DFT results

When SnTaNbS$_{4}$O$_{2}$ (Cm) is calculated with revTPSS, the calculated energy band gap is 0.00 eV. When barium orthogermanate (Ba$_{2}$GeO$_{4}$) (I4/mmm) is calculated with HISS, the calculated energy band gap is 5.31 eV. When RbNa$_{2}$Sc$_{3}$S$_{6}$ (Cm) is calculated with HSE12, the calculated energy band gap is 3.23 eV. We ran HSE06 on NaCaScF$_{6}$ (P3) and found that its calculated energy band gap is 8.79 eV. We ran r2SCAN+SOC on LuYRu$_{2}$Si$_{2}$ (P4mm) and found that its calculated energy band gap is 0.00 eV. We ran HSE06 on Hf$_{3}$NbPd$_{8}$ (Immm) and found that its calculated energy band gap is 0.00 eV. When Ga$_{2}$GeSe (I-42d) (lattice fixed to that of Ga$_{2}$GeS) is calculated with DD-r2SCANH, the calculated energy band gap is 1.72 eV. We ran GGA-PBEsol on SrLaZnNbO6 (P1) (on the lattice of BaLaZnNbO6) and found that its calculated energy band gap is 3.28 eV. When WTa$_{2}$ (P-1) is calculated with HISS, the calculated energy band gap is 0.00 eV. When Y$_{2}$HfN$_{3}$ (C2/m) is calculated with HSEsol, the calculated energy band gap is 0.00 eV. When BaCd$_{2}$O$_{3}$ (P-3m1) is calculated with LDA, the calculated energy band gap is 0.89 eV. When ordered Ge$_{0.375}$Si$_{0.625}$ (I-42m) is calculated with LDA, the calculated energy band gap is 0.36 eV. We ran LDA on tetragonal germania ([001]–[110] shear strain: +6.75%) and found that its calculated energy band gap is 1.74 eV. When unstrained GeO2 (rutile, P42/mnm) is measured, the band gap is 4.68 eV (10 K, optical absorption). We ran HISS on CuFeSb (P4/nmm) and found that its calculated energy band gap is 0.00 eV. When Ag$_{3}$SbTe$_{4}$ (I-42m) is calculated with optB88-vdW, the calculated energy band gap is 0.00 eV. When Sb3O4Br (P4/mmm) is calculated with GGA-PBEsol, the calculated energy band gap is 0.42 eV. When actinium oxide (Ac$_{2}$O$_{3}$) (P-3m1) (at 16 GPa) is calculated with PBEsol+SOC, the calculated energy band gap is 3.48 eV. We ran HSE06 on Sr$_{2}$IrZn (Amm2) and found that its calculated energy band gap is 0.00 eV. When Ba$_{4}$Pb$_{2}$BiAsSb$_{2}$ (Pm) is calculated with HSE06, the calculated energy band gap is 0.42 eV. We ran CAM-B3LYP on Sr$_{3}$Ag$_{2}$Mg$_{2}$P$_{4}$ (P-3m1) (biaxial ε$_{∥}$ = +1%, (10-10) plane) and found that its calculated energy band gap is 3.32 eV. When HfPtPd$_{2}$ (P4/mmm) is calculated with HSE12s, the calculated energy band gap is 0.00 eV. We ran HSE12 on VWIrNi (Pmmm) and found that its calculated energy band gap is 0.00 eV. We ran TM on SrRhNiGa$_{2}$ (I-4m2) and found that its calculated energy band gap is 0.00 eV. We ran DD-RSH-CAM on lithium azide (LiN$_{3}$) (I4/mcm) and found that its calculated energy band gap is 6.41 eV. We ran HSE06 on W$_{2}$Pt (I4/mcm) (lattice fixed to that of W$_{2}$Co) and found that its calculated energy band gap is 0.00 eV. When wurtz-stannite Cu$_{2}$CdSiS$_{4}$ is calculated with HSE06, the calculated energy band gap is 2.33 eV. Experiment gives Cu2CdSiS4 (Pmn21) a band gap of 2.45 eV (wurtz-stannite, 300 K, indirect). We ran HSE12s on Ag2Au (Immm) and found that its calculated energy band gap is 0.00 eV. When Cu2CdSiS2Te2 (C2) is calculated with HISS, the calculated energy band gap is 2.18 eV. When LaAgGa$_{6}$ (P4/mmm) is calculated with HSE06, the calculated energy band gap is 0.00 eV. When Sr2TlInCl2Br4 (Pm) is calculated with evGW@r2SCAN, the calculated energy band gap is 5.37 eV. We ran GGA-PBEsol on MgLa$_{2}$SnO$_{6}$ (R-3) and found that its calculated energy band gap is 4.20 eV. When B33 NiTi is calculated with HSEsol, the calculated energy band gap is 0.00 eV. As measured, NiTi (austenite, Pm-3m) has a band gap of 0 eV (metallic, no gap).